Computed values

We ran PET-OMAD-S (machine-learned potential) on Al₃Ga₃P₅As (P1) and found that its Voigt–Reuss–Hill shear modulus is 42.49 GPa, its Young's modulus E in the Hill approximation is 107.8 GPa, its highest Γ-point phonon frequency of the simulation cell is 430.1 cm⁻¹, its energy of mixing ΔE_mix (reference states: Ga₆P₅As and Al₆P₅As, both in space group C2) is 3.919 meV atom⁻¹, its ν (Hill average) is 0.268 and its calculated Vickers hardness (empirical relation) is 6.415 GPa. We ran r2SCAN+rVV10 on S substituting for Se in Sr2Mn2OSe2F2 (I4/mmm) (1 in 8) and found that its net magnetic moment of the simulation cell (spin only) is 0.000 μB and its maximum atom-resolved spin moment is 4.134 μB. When Rh at the Ir position in BaIrSnGe (P4/nmm) (substitution level 1/8) is calculated with DFT-LDA, the density of states N(E) averaged over approximately EF ± 0.4 eV is 0.430 states/eV per atom. When TiCoCu₂ (Fmmm) is calculated with SevenNet-l3i5 (machine-learned potential), the Voigt–Reuss–Hill shear modulus is 34.35 GPa, the Young's modulus E in the Hill approximation is 96.07 GPa, the second-order elastic constant C11 is 177.9 GPa, the second-order elastic constant C12 is 169.1 GPa, the second-order elastic constant C13 is 129.3 GPa and the second-order elastic constant C33 is 206.9 GPa. We ran HSE06 hybrid DFT on Rh at the Ge position in L12 Ni₃Ge (substitution level 1/8) and found that its energy of substitution is 2.60 eV. We ran B3PW91 on double perovskite Ca₂NiWO₆ and found that its calculated largest energy gap near the Fermi level is 4.109 eV, its calculated HOMO-LUMO gap is 4.109 eV and its maximum atom-resolved spin moment is 1.709 μB. In experiments on it, the ordered moment is 1.94 μB (for Ni, at 10 K, by neutron diffraction, on a powder). We ran PBEsol+DMFT on NbAsTe (C2/m) and found that its maximum long-time d-shell magnetic moment in the paramagnetic phase is 0.134 μB, its largest instantaneous d-shell magnetic moment is 1.723 μB and its quasiparticle mass enhancement factor m*/mb is 1.074. We ran r2SCAN meta-GGA on TaCo₅(100) (Cmmm) (5.3 Å thick film) and found that its ⟨dNN⟩ is 2.464 Å, its z_max − z_min of the slab's atomic positions is 3.765 Å and its minimum atomic pair distance r_min is 2.373 Å. When Hf₂ZrTi₂S₁₀ (C2/m) is calculated with HSE06+D3(BJ), the calculated Eg^dir is 1.343 eV. When the (010) surface of Ag2CuAl2 (Imm2) (3.8 Å film) is calculated with EAM (force field), the surface formation energy is 1.18 J m⁻². We ran r2SCAN meta-GGA on CrTi₂ZrN₄ (R3m) and found that its ΔEf is -1.61 eV per atom. We ran PET-OMat-S (machine-learned potential) on V₃Cr₃Ge₂(101̄0) (R32) (3.8 Å thick film) and found that its surface formation energy is 2.22 J m⁻². When MgAg₂SnTe₄ (I4̄2m) is calculated with HSE06 hybrid DFT, the calculated band-gap energy is 0.87 eV. We ran rVV10 on Se at the S position (site 2 of 3) in PtTa₂S₆ (C2/m) (substitution level 1/18) and found that its energy of substitution is 0.55 eV. When L12 Ni₃Fe(311) (5.3 Å thick film) is calculated with DFT (PBEsol), the surface formation energy is 2.87 J m⁻². When the (100) surface of Pt7ZnSi2 (I4/mmm) (7.9 Å film) is calculated with r2SCAN meta-GGA, the ⟨dNN⟩ is 2.471 Å, the z_max − z_min of the slab's atomic positions is 5.977 Å and the minimum atomic pair distance r_min is 2.349 Å. When Na at the Hf position (13-fold site) in Hf₃Te₂ (I4/mmm) (substitution level 1/15) is calculated with rev-vdW-DF2, the density of states N(E) averaged over approximately EF ± 0.4 eV is 0.539 states/eV per atom. When YSc₂S₃(101̄0) (P3̄m1) (12.9 Å thick film) is calculated with BEEF-vdW, the work function Φ is 3.93 eV. We ran DFT (PBEsol) on the (110) surface of CaNbO4 (P-1) (7.5 Å film) and found that its electron affinity (EA) is 3.00 eV. When Ba₅TaN₄F₂ (Amm2) is calculated with SOGGA, the density of states N(E) averaged over approximately EF ± 0.4 eV is 0.229 states/eV per atom. We ran r2SCAN meta-GGA on a sheet of Mo2Te2SeS and found that its calculated band-gap energy is 1.34 eV. When a neutral Sc-site vacancy (site 1 of 2) in YScN₂ (C2/m) (calculated in a cell of 32 atoms) is calculated with r2SCAN meta-GGA (remark: doubtful: the moment doesn't fit the electron count, so bands are partly filled on this k-mesh), the net magnetic moment of the simulation cell (spin only) is 2.092 μB and the maximum atom-resolved spin moment is 0.511 μB. When a neutral Pt-site vacancy in Pt₂Al₃ (P3̄m1) (Pt-rich environment, 45 atoms per supercell) is calculated with DFT-LDA (remark: doubtful: it includes the strain energy of another functional's geometry), the defect formation enthalpy ΔHf is 3.28 eV. When the (110) surface of Fe3CoPt4 (P4/mmm) (7.6 Å film) is calculated with WC, the total magnetic moment per atom is 1.61 μB per atom.